According to WC, MoNi (P4/mmm) (under +1.6% of biaxial strain in the (001) plane) has a DOS within ~0.4 eV of E$_F$ of 1.022 states/eV per atom.
At the DFT (LDA) level, V3Al3BiSb2 (C2) shows a net magnetic moment μ of 0.12 μB per atom.
According to DFT-PBEsol, a neutral Y vacancy in D019 YAl$_3$ (24-atom host supercell) has a DOS within ~0.4 eV of E$_F$ of 0.420 states/eV per atom.
At the DFT-r2SCAN level, C substituting for As in omeiite (OsAs2) (Pnnm) (1 in 16) shows a cell length a of 5.395 angstrom, a lattice parameter b of 6.165 angstrom, a lattice constant c of 3.031 angstrom, an average distance from the dopant site to its 4 nearest neighbors of 2.333 angstrom and a per-atom volume change ΔV/V$_0$ of -1.506 %.
At the PET-MAD-S 1.6 (machine-learned potential) level, CaF2-type NiSi$_2$(111) surface (12.4 Å thin film) shows a surface formation energy of 1.27 J/m^2.
According to DFT-r2SCAN, hexagonal Pd$_2$Si(10$\bar{1}$0) surface (22.4 Å thin film) (remark: doubtful: it includes the strain energy of another functional's geometry) has a surface formation energy of 1.54 J/m^2.
According to DFT (LDA), ordered PbS$_{0.5}$Se$_{0.5}$ (#166) has a calculated band gap E$_g$ of 0.33 eV. In the lab, PbS0.5Se0.5 (alloy, Fm-3m) shows a band gap of 0.33 eV (300 K).
According to r²SCAN+rVV10, a free-standing 2D crystal of TaSnS$_2$Se$_2$ (#6) (thickness of 2 layers) has a DOS within ~0.2 eV of E$_F$ of 0.384 states/eV per atom.
According to DFT-PBEsol, CaC$_2$-I(110) surface (#139) (10.8 Å thin film) has a VBM depth below vacuum of 4.92 eV.
At the DFT-PBE level, TaNbW$_3$(110) surface (#107) (9.1 Å thin film) shows a DOS within ~0.2 eV of E$_F$ of 0.778 states/eV per atom.
At the DFT-PBEsol level, an Ir substitutional on Pt (next to 1 Al, 3 P and 4 Ti) in Ti$_2$Pt$_2$AlP (#160) (1-in-8 replacement) shows an energy of substitution of 0.35 eV.
According to DFT-PBEsol, PbSnSSe(11$\bar{2}$0) surface (#160) (8.4 Å thin film) has a VBM depth below vacuum of 4.49 eV.
According to r²SCAN+D3(BJ), a Ga substitutional on Zn in hexagonal ZnIn$_2$S$_4$ (#186) (1-in-6 replacement) has a cell length a of 3.874 angstrom, a lattice constant c of 24.68 angstrom, an average distance from the dopant site to its 4 nearest neighbors of 2.312 angstrom and a per-atom volume change ΔV/V$_0$ of 1.015 %.
At the revPBE+D3(BJ) level, a neutral Te antisite on the Li site in Li$_3$BaGaTe$_4$ (#215) (36-atom host supercell) shows a calculated highest occupied to lowest unoccupied eigenvalue gap of 0.000 eV.
According to DFT-r2SCAN, ThPd$_2$Si$_2$(100) surface (#139) (10.4 Å thin film) has an average nearest-neighbor distance ⟨d$_{NN}$⟩ of 2.556 angstrom, a height difference between the highest and lowest nuclei in the film of 8.632 angstrom and a shortest interatomic distance d$_{min}$ of 2.345 angstrom.
At the DFT-PBEsol level, a S substitutional on P in Ga$_2$NP (#160) (1-in-7 replacement) shows a cell length a of 3.517 angstrom, a lattice constant c of 17.51 angstrom, an average distance from the dopant site to its 4 nearest neighbors of 2.340 angstrom and a per-atom volume change ΔV/V$_0$ of 0.565 %.
At the PBE+D3 level, ordered SnS$_{1.5}$Te$_{0.25}$Se$_{0.25}$ (#8) shows a direction-averaged hole mass m$_h$ (harmonic mean) of 0.748 m0.
According to TPSS, La3BiAl4O12 (Im-3m) (remark: doubtful) has a direction-averaged hole mass m$_h$ (harmonic mean) of 1.464 m0.
According to TPSS, SrMgC$_2$O$_6$ (#26) has a direction-averaged hole mass m$_h$ (harmonic mean) of 2.397 m0.
According to DFT-PBEsol, ordered In$_{0.5}$Al$_{0.5}$N(110) surface (#122) (10.1 Å thin film) (remark: doubtful: it includes the strain energy of another functional's geometry) has a surface formation energy of 1.90 J/m^2.
At the DFT-PBEsol level, Ga$_3$PAsSb (#156) shows a heat of formation of -0.22 eV atom⁻¹.
At the DFT (LDA) level, a neutral Al vacancy (site 2 of 4) in Ta$_2$NbAl$_9$ (#12) (pure-element reservoirs, 24-atom supercell) shows a formation energy of 2.78 eV.
At the HSE06@PBE level, a free-standing 2D crystal of CdCl$_2$ (#166) (thickness of 5 layers) shows a VBM depth below vacuum of 8.87 eV.
According to DFT-PBEsol, the (11-20) surface of WC-type MoN (P-6m2) (8.5 Å film) has a N(E$_F$) of 0.707 states/eV per atom.